DFT results

When unstrained WO3 (P21/c) is measured, the volume is 13.22 Å³/atom (diffraction). PBEsol+SOC gives WO3 (Pm-3m) (+3.6% biaxial strain in the (111) plane) a volume of 14.1 Å³/atom. PBEsol+SOC gives CaAsH (P2_1/m) (fixed SrAsH cell) (remark: without LO-TO splitting) a highest zone-center phonon frequency of 1872 cm-1. r2SCAN meta-GGA gives perovskite LaYO3 (biaxial ε_∥ = +1.2%, (001) plane) a volume of 15.5 Å³/atom. rVV10 gives Ti3Se2 (I4/mmm) a density of states within about 0.2 eV of the Fermi level of 0.518 states/eV per atom, a shear modulus (Hill average) of 37.62 GPa, a Young's modulus (Hill average) of 92.85 GPa, an elastic constant C11 of 179.5 GPa, an elastic constant C12 of 76.22 GPa and an elastic constant C13 of 16.48 GPa.